r²SCAN predicts that perovskite-type RbNbO3 in Amm2 has a cell volume per atom of 13.8 Å^3/atom. In experiments on RbNbO3 (Amm2), the volume is 13.63 Å³/atom (300 K, diffraction). r²SCAN gives K<sub>2</sub>IrVO<sub>6</sub> in Fm-3m a cell volume per atom of 11.3 Å^3/atom. HSE predicts that BiSb<sub>3</sub>O<sub>6</sub> in P2<sub>1</sub>3 has a cell volume per atom of 22.1 Å^3/atom. r²SCANh predicts that SrAg<sub>2</sub>SiS<sub>4</sub> in I222 has a cell volume per atom of 22.0 Å^3/atom. r²SCAN predicts that Tl<sub>2</sub>Sb<sub>2</sub>O(PO<sub>4</sub>)<sub>2</sub> in P2<sub>1</sub>2<sub>1</sub>2 has a cell volume per atom of 17.9 Å^3/atom. r²SCAN+rVV10 gives LiAgGa<sub>2</sub>Te<sub>4</sub> in I-42m a cell volume per atom of 29.5 Å^3/atom. vdW-DF-cx predicts that In<sub>2</sub>NbS<sub>2</sub> in P6<sub>3</sub>/mmc has a cell volume per atom of 21.5 Å^3/atom. r²SCANh gives SrWON2 in Pc a cell volume per atom of 13.0 Å^3/atom.